When cubic Sn3Si5 (P-43m, No. 215) is calculated with GFN1-xTB (tight binding), the empirically predicted hardness H_V is 3.836 GPa, the polycrystalline longitudinal elastic wave velocity v_l is 5.142 km s⁻¹, the transverse sound velocity v_t of the polycrystalline aggregate is 2.511 km s⁻¹ and the elastic Debye temperature θ_D is 285.0 K.
We ran LDA on EuScAl8 (C2/m) (-2.25% uniaxial strain along [010]) and found that its electronic density of states near the Fermi level (within about 0.2 eV) is 0.532 states/eV per atom, its DOS spin polarization near E_F is 15.77 %, its largest on-site spin moment is 6.513 μ_B, its strain energy is 1.504 meV/atom and its axial stress under uniaxial loading (tensile positive) is -1.050 GPa.
When monoclinic SiGe5P8 (Pm, No. 6) is calculated with PET-MAD-S 1.6 (machine-learned potential), the formation energy per atom is 0.20 eV atom⁻¹.
We ran SevenNet-l3i5 (machine-learned potential) on rhombohedral In2GaAlSb4 (R3m, No. 160) and found that its atomic volume is 33.4 Å³/atom.
We ran AM05 on SnS (Fm-3m) (on the lattice of PbS) and found that its polycrystalline longitudinal elastic wave velocity v_l is 4.068 km s⁻¹, its transverse sound velocity v_t of the polycrystalline aggregate is 2.452 km s⁻¹ and its elastic Debye temperature θ_D is 273.0 K. As measured, unstrained SnS (Pnma) has a longitudinal speed of sound of 3715 m/s, or 3.715 km/s (ultrasonic pulse echo) and a transverse speed of sound of 1701 m/s (ultrasonic pulse echo). As measured, unstrained SnS (orthorhombic, Pnma) has a Debye temperature of 270 K (80 K).
We ran SevenNet-0 (machine-learned potential) on monoclinic Be3ZnO3S (Pm, No. 6) and found that its bulk modulus B_0 is 104 GPa.
When trigonal MgGe2Br6 (P-3m1, No. 164) is calculated with rVV10, the bulk modulus B_0 is 21 GPa.
When cubic PtSnS (P213, No. 198) (applied [110]–[001] shear of +3.38%) is calculated with PBEsol, the calculated direct band gap is 0.878 eV.
We ran PBE+D3(BJ) on orthorhombic TlHg3O2 (Pmma, No. 51) and found that its atomic volume is 23.1 Å³/atom.
When shandite-type Pd3Pb2Se2 is calculated with r2SCAN, the D_calc is 9.695 g/cc, the average distance from each atom to its closest neighbor is 2.616 angstrom, the a is 6.014 angstrom, the cell parameter along the c axis is 14.63 angstrom and the ⟨d_NN⟩ (Pd site, 2-fold coordination) is 2.463 angstrom. As measured, it has a = 5.893, c = 14.621 Å (diffraction). As measured, Pd3Pb2Se2 (phase not stated) has a density of 10.1 g/cm³ (calculated from X-ray cell).
When AgSnF6 (P-1) is calculated with LDA, the electronic density of states near the Fermi level (within about 0.2 eV) is 0.629 states/eV per atom.
We ran PBEsol on orthorhombic InAlSb2 (Pmn21, No. 31) (+1.5% biaxial strain parallel to (100), zero out-of-plane strain) and found that its minimum optical phonon frequency ω_min at the Γ point (imaginary modes negative) is 31.23 cm⁻¹.
We ran rev-vdW-DF2 on Sn2SSe3 (P3m1) and found that its D_calc is 5.501 g/cc, its average distance from each atom to its closest neighbor is 2.699 angstrom, its a is 3.819 angstrom, its cell parameter along the c axis is 12.10 angstrom and its ⟨d_NN⟩ (Sn site, 6-fold coordination) is 2.706 angstrom.
We ran rev-vdW-DF2 on tetragonal CaFeCO2 (P4/mmm, No. 123) and found that its formation energy per atom is -0.95 eV atom⁻¹.
When a nanosheet of TiSe2 (constrained to the TaSe2 lattice) is calculated with PBEsol, the WF is 5.33 eV.
When W4Se5Te3 (Pm) is calculated with PBE+D3(BJ), the formation energy per atom is -0.36 eV atom⁻¹.
When B2 LaMg (Pm-3m, No. 221) ((110) in-plane biaxial strain of -0.5%) is calculated with PBE, the minimum optical phonon frequency ω_min at the Γ point (imaginary modes negative) is 193.2 cm⁻¹.
We ran r2SCAN on Sn2ZnTe3 (P-3m1) and found that its atomic volume is 29.2 Å³/atom.
We ran PET-MAD-S 1.6 (machine-learned potential) on trigonal CdHgS2 (P3m1, No. 156) (+2% strain along the [0001] axis, no transverse cell relaxation) and found that its minimum optical phonon frequency ω_min at the Γ point (imaginary modes negative) is 33.01 cm⁻¹.
When Fe2RuNiB2 (Fmm2) is calculated with PBE, the atomic volume is 9.7 Å³/atom.
When rhombohedral AsI3 (R-3) (on the lattice of SbI3) is calculated with PBE+D3(BJ), the static ε_r is 17.6. As measured, unstrained AsI3 (D0_5, trigonal, R-3) has a static permittivity of 5.4 (at 375 MHz).
We ran RPBE on CaLa3As3S (P-6m2) (remark: doubtful: it includes the strain energy of another functional's geometry) and found that its formation energy per atom is -1.36 eV atom⁻¹.
When δ-WN (P-6m2, No. 187) is calculated with r2SCAN+rVV10 (remark: doubtful: it includes the strain energy of another functional's geometry), the total energy with respect to the NiAs structure type is 85.40 meV/atom.
When 1T-TiTe2 (P-3m1, No. 164) ((0001) in-plane biaxial strain of -0.8%) is calculated with r2SCAN+D3(BJ), the minimum optical phonon frequency ω_min at the Γ point (imaginary modes negative) is 103.5 cm⁻¹.